First-principles data

Crystal & Symmetry & Case & experiment & Functional & Remark & Result \\
\hline
Ga5BN4Sb2 & P3m1 & - & - & r2SCAN & - & formation energy -0.22 eV/atom \\
HfGeO$_4$ (hafnium germanate) & Cmmm, #65 & +2% biaxial strain in the (001) plane, other dimensions held & - & LDA & - & theoretical smallest direct gap 1.481 eV \\
Al$_2$GaIn$_5$N$_6$Sb$_2$ & Pm, #6 & - & - & PBEsol & - & density of states within about 0.4 eV of the Fermi level 0.146 states/eV per atom \\
MoSeS (molybdenum sulfoselenide) & P$\bar{6}$m2, #187 & - & - & PBE+D3(BJ) & - & volume 18.5 Å³/atom \\
MoSeTe & R3m, #160 & +1.2% biaxial strain in the (0001) plane & - & HSE06@PBE & - & theoretical band gap 0.89 eV \\
In$_{2}$GaAlS$_{6}$ & P$\bar{6}$m2 & - & - & PBEsol & - & formation energy -0.64 eV/atom \\
AgMo$_3$ & Pm$\bar{3}$n, #223 & - & - & PBE & without LO-TO splitting & highest zone-center phonon 222 cm-1 \\
VAg$_2$OF$_5$ & P3$_1$, #144 & - & - & PBE+U & - & magnetic moment 0.00 μB/atom \\
WTiN$_2$ & Pmm2, #25 & - & - & PBEsol & - & formation energy -1.25 eV/atom \\
rock-salt cadmium monoxide & - & -0.8% uniaxial strain along [110] & - & PET-OMat-S (machine-learned potential) & - & energy relative to the unstrained cell 0.327 meV/atom; uniaxial stress, positive in tension -0.945 GPa \\
ordered NaBr$_{0.75}$Cl$_{0.25}$ & Pm$\bar{3}$m, #221 & +2% biaxial strain in the (001) plane, other dimensions held & - & HSE06@PBE & - & theoretical smallest direct gap 5.422 eV \\
InGa$_2$SbAs$_2$ & P3m1, #156 & - & - & r2SCAN & - & volume 26.8 Å³/atom \\
CuRuCo & P3m1, #156 & - & - & MACE-MPA-0 (machine-learned potential) & - & lowest optical phonon at the zone centre (negative if imaginary) 105.5 cm⁻¹ \\
NbTiZr$_2$C$_2$Si$_2$ & Pmm2, #25 & - & - & r2SCAN & - & theoretical band gap 0.00 eV \\
AuAgSr$_2$As$_2$ & P$\bar{6}$m2, #187 & - & - & optB88-vdW & doubtful: it includes the strain energy of another functional's geometry & formation energy -0.93 eV/atom \\
GaAlO$_3$ & R32, #155 & - & - & r2SCAN & doubtful: it includes the strain energy of another functional's geometry & formation energy -2.72 eV/atom \\
ThGa2 & I41/amd & +0.8% biaxial strain in the (001) plane & - & r2SCAN & - & lowest optical phonon at the zone centre (negative if imaginary) 53.91 cm⁻¹ \\
Zr$_2$N$_2$O & I4/mmm, #139 & - & - & PBEsol & - & density 4.322 g/cm³; mean distance to the nearest neighbour 2.027 Å; lattice constant a 3.983 Å; lattice constant c 10.97 Å; mean distance from the Zr site to its 4 nearest neighbours 2.095 Å \\
Os3Ga & Fm-3m & - & - & LDA & - & density of states within about 0.2 eV of the Fermi level 1.025 states/eV per atom; mean Fermi velocity 2.867 10⁵ m/s \\
PtCo$_{10}$Fe$_3$ & P3m1, #156 & - & - & PET-OMat-S (machine-learned potential) & - & volume 11.5 Å³/atom \\
Hf3NbC2N2 & Cm & - & - & PET-MAD-S 1.6 (machine-learned potential) & - & volume 11.8 Å³/atom \\
SnLi$_2$TeO$_6$ & R3, #146 & - & SnLi2TeO6 (Pnn2): band gap 4.0 eV & PBEsol & - & theoretical smallest direct gap 1.968 eV \\
FeB-type titanium monosilicide & Pnma, #62 & - & Young's modulus 214.84 GPa & r2SCAN & - & density of states within about 0.2 eV of the Fermi level 0.277 states/eV per atom; shear modulus (Hill average) 106.7 GPa; Young's modulus (Hill average) 260.4 GPa; Poisson's ratio (Hill average) 0.220; longitudinal speed of sound in a polycrystal 8.341 km/s; transverse speed of sound in a polycrystal 4.997 km/s \\
Ge2Ga2Te5 & P-3m1 & - & - & LDA & without LO-TO splitting & highest zone-center phonon 183 cm-1 \\